Calculated properties

Compound & Symmetry & System & Method & Remark & Result & observed \\
\hline
MnP-type NiSi & Pnma & +5.4% shear strain between [001] and [100] & r2SCAN meta-GGA & - & calculated band gap 0.00 eV & unstrained NiSi (Pnma): band gap 0 eV (metallic, no gap) \\
K$_4$Na$_2$SbBi & P-6m2, hexagonal & - & GGA-PBEsol & - & E$_f$ -0.42 eV atom⁻¹ & - \\
FeMo$_3$ & Pm-3n, cubic & on the lattice of V3Fe & GGA-PBEsol & doubtful & D(E) averaged from about 0.2 eV below to about 0.2 eV above E$_F$ 1.257 states/eV per atom & - \\
BaScAgSe3 & P21/m & +0.8% biaxial strain in the (001) plane & PET-OMat-S (machine-learned potential) & - & strain energy 0.661 meV per atom; average of the two in-plane principal stresses (tension taken as positive) 0.500 GPa & - \\
AlCr$_2$ & P-3m1, trigonal & spins up-up-down & GGA-PBEsol & - & largest atomic spin magnetic moment 0.000 μB; relative energy (ferromagnetic start = 0) 0.000 meV per Cr atom; D(E) averaged from about 0.4 eV below to about 0.4 eV above E$_F$ 0.637 states/eV per atom & AlCr2 (tetragonal MoSi2 type, I4/mmm): ordered moment 1.06 μB (for Cr, 298 K, powder neutron diffraction) \\
K$_3$RbI$_4$ & Cmmm, orthorhombic & on the lattice of RbTl3I4 & r2SCAN meta-GGA & - & calculated minimum vertical band gap 4.558 eV & - \\
WTi$_5$ & P6/mmm, hexagonal & - & r2SCAN meta-GGA & - & mass density 7.059 g cm⁻³; average nearest-neighbor distance 2.666 Å; cell parameter a 4.580 Å; cell length c 5.479 Å; avg. NN distance at the W site (14 neighbors) 2.923 Å & - \\
MnNi2Al4 & R-3m & - & PET-OMat-S (machine-learned potential) & without LO-TO splitting & ω$_{max}$(Γ) 359 1/cm & - \\
Co$_5$IrMo$_2$ & Amm2, orthorhombic & +2.25% shear strain between [010] and [100] & GGA-PBEsol & - & D(E) averaged from about 0.2 eV below to about 0.2 eV above E$_F$ 0.844 states/eV per atom; spin polarization around the Fermi energy 4.46 %; largest atomic spin magnetic moment 0.550 μB; strain energy 2.431 meV per atom; shearing stress (τ) 2.938 GPa & - \\
Pd$_2$Fe$_3$Rh$_2$Ir & Fmmm, orthorhombic & - & PBEsol+DMFT & - & largest long-lived d-shell local moment in the paramagnetic state 2.657 μB; instantaneous d-shell moment (maximum over sites) 2.844 μB & - \\
ZnPd$_3$O$_6$ & Cmmm, orthorhombic & - & MN12-L & - & calculated minimum vertical band gap 0.361 eV & - \\
BiNi$_4$Hf$_4$Sb$_3$ & Fmm2, orthorhombic & - & rVV10 & - & D(E) averaged from about 0.4 eV below to about 0.4 eV above E$_F$ 0.653 states/eV per atom & - \\